Calculated properties

W2Mo5 in C2/m, at 2.5 GPa | r2SCAN | lattice constant a: 9.470 Å | lattice constant b: 4.449 Å | lattice constant c: 5.223 Å | density: 12.85 g/cm³ | mean distance to the nearest neighbour: 2.724 Å | shortest distance from W to its first shell of neighbours: 2.725 Å
wurtzite boron monoarsenide | PBEsol | lattice constant a: 3.361 Å | lattice constant c: 5.565 Å | density: 5.229 g/cm³ | mean distance to the nearest neighbour: 2.063 Å | shortest distance from B to its first shell of neighbours: 2.063 Å | longest distance from B to its first shell of neighbours: 2.082 Å [expt.: BAs (zincblende, F-43m): density 5.22 g/cm³ (300 K)]
Sc5Ni4Si6 in Immm, orthorhombic | PBE | lattice constant a: 3.908 Å | lattice constant b: 9.058 Å | lattice constant c: 13.05 Å
PtPdGeSi in Pm, -1% uniaxial strain along [100] | PBEsol | lattice constant a: 5.620 Å | lattice constant b: 3.584 Å | lattice constant c: 6.085 Å | density: 10.90 g/cm³ | mean distance to the nearest neighbour: 2.453 Å | shortest distance from Si to its first shell of neighbours: 2.401 Å
ordered Co2Ge0.5Sn0.5 in P-6m2, hexagonal, under an applied pressure of 7.5 GPa | r2SCAN | lattice constant a: 4.057 Å | lattice constant c: 4.996 Å | density: 9.956 g/cm³ | mean distance to the nearest neighbour: 2.365 Å | mean distance from the Co site to its first shell of neighbours: 2.592 Å
BaCd2V2O8 in R-3, rhombohedral | PBE+U | lattice constant a: 5.470 Å | lattice constant c: 22.13 Å
PbSiSb2 in R3m, rhombohedral, under an applied pressure of 4 GPa | rev-vdW-DF2 | lattice constant a: 3.649 Å | lattice constant c: 29.11 Å | density: 7.105 g/cm³ | mean distance to the nearest neighbour: 2.675 Å | shortest distance from Pb to its first shell of neighbours: 3.083 Å | longest distance from Pb to its first shell of neighbours: 3.394 Å
ordered ZnS0.75Te0.25 in Cm, monoclinic, under an applied pressure of 6 GPa | PBE | lattice constant a: 14.37 Å | lattice constant b: 3.877 Å | lattice constant c: 6.672 Å | density: 4.893 g/cm³ | mean distance to the nearest neighbour: 2.339 Å | shortest distance from S to its first shell of neighbours: 2.291 Å
Al5PAs2Sb2 in Cm, monoclinic, uniaxially strained by +2.4% along [001] | PBE | lattice constant a: 13.79 Å | lattice constant b: 4.140 Å | lattice constant c: 10.43 Å | density: 3.608 g/cm³ | mean distance to the nearest neighbour: 2.501 Å | shortest distance from Sb to its first shell of neighbours: 2.648 Å
CrTiCN in Cm, monoclinic, under an applied pressure of 1.5 GPa | PBEsol | lattice constant a: 5.055 Å | lattice constant b: 2.986 Å | lattice constant c: 5.034 Å | density: 5.855 g/cm³ | mean distance to the nearest neighbour: 2.048 Å | shortest distance from C to its first shell of neighbours: 2.016 Å
Hf5N5O2 in C2/m, monoclinic, biaxially strained by +0.8% in the (001) plane | PBE | lattice constant a: 10.49 Å | lattice constant b: 3.093 Å | lattice constant c: 9.070 Å | density: 11.65 g/cm³ | mean distance to the nearest neighbour: 2.179 Å | shortest distance from Hf to its first shell of neighbours: 2.114 Å
La5AgPb3 in P63/mcm, hexagonal | r2SCAN | lattice constant a: 9.839 Å | lattice constant c: 7.001 Å | density: 8.057 g/cm³ | mean distance to the nearest neighbour: 3.301 Å | shortest distance from La to its first shell of neighbours: 3.186 Å | longest distance from La to its first shell of neighbours: 3.657 Å [expt.: a = 9.773, c = 6.89 Å (powder X-ray diffraction)]
K2NaMoF6 in Fm-3m, cubic | PBE | lattice constant a: 8.642 Å | density: 3.202 g/cm³ | mean distance to the nearest neighbour: 2.282 Å [expt.: a = 8.5 Å (elpasolite, powder diffraction), density 3.2 g/cm³ (elpasolite, powder)]
Cd6B2C3O3 in Pmm2 | PBE | lattice constant a: 3.300 Å | lattice constant b: 7.012 Å | lattice constant c: 9.100 Å | density: 6.152 g/cm³ | mean distance to the nearest neighbour: 1.918 Å
WMo3S6Se2 in P3m1, +4.5% biaxial strain in the (0001) plane | PBE+D3(BJ) | lattice constant a: 3.322 Å | lattice constant c: 24.10 Å | density: 5.924 g/cm³ | mean distance to the nearest neighbour: 2.456 Å | shortest distance from S to its first shell of neighbours: 2.431 Å | longest distance from S to its first shell of neighbours: 2.447 Å
Y2NiAlO6 in R-3, rhombohedral | PBEsol | lattice constant a: 5.323 Å | lattice constant c: 12.46 Å | density: 5.857 g/cm³ | mean distance to the nearest neighbour: 1.956 Å | shortest distance from Y to its first shell of neighbours: 2.220 Å | longest distance from Y to its first shell of neighbours: 2.220 Å